Crystal & Symmetry & Case & Theory & Remark & Result & experiment \\
\hline
CuAgCl2(11-20) surface & #156 & 5.9 Å film & PBE & - & valence band maximum below the vacuum level 5.6 eV & - \\
ordered Cd0.5Zn0.5Se(11-20) surface & #156 & 4.2 Å film & PBE+D3(BJ) & - & computed minimum direct band gap 2.421 eV & bulk Cd0.5Zn0.5Se (alloy, F-43m): band gap 2.1 eV (experimental value quoted from Adachi's 2009 compilation) \\
Y3LaO6(11-20) surface & #156 & 3.7 Å film & r2SCAN+rVV10 & - & E_vac − E_CBM 1.4 eV & - \\
rocksalt InP(001) surface & - & 5.5 Å film & PBE & - & E_surf 0.4 J m⁻² & InP (F-43m): surface energy 0.86 J/m² (single crystal, (110) face, indentation bend fracture) \\
Cd2MgSe3(10-10) surface & #186 & 11.3 Å film & PBE & - & mean nearest-neighbour (NN) spacing 2.598 Å; slab thickness d between the centres of the outermost atoms 9.392 Å; minimum interatomic distance 2.482 Å & - \\
CdCl2-type NiCl2 & - & Se on the Cl site, under -2% of biaxial strain in the (0001) plane, 12.5% Se & optB88-vdW & - & net spin magnetic moment per cell 7 Bohr magnetons; maximum spin magnetic moment on a single atom 1.410 Bohr magnetons & - \\
AgZr2(001) surface & #139 & 17.9 Å film & optB88-vdW & doubtful: it includes the strain energy of another functional's geometry & E_surf 2.4 J m⁻² & - \\
zincblende Si0.5Ge0.5(110) surface & - & 5.9 Å film, hydrogen-capped & PBEsol & - & E_surf with the bulk solid and H2 molecules as reference states 0.255 J m⁻² & - \\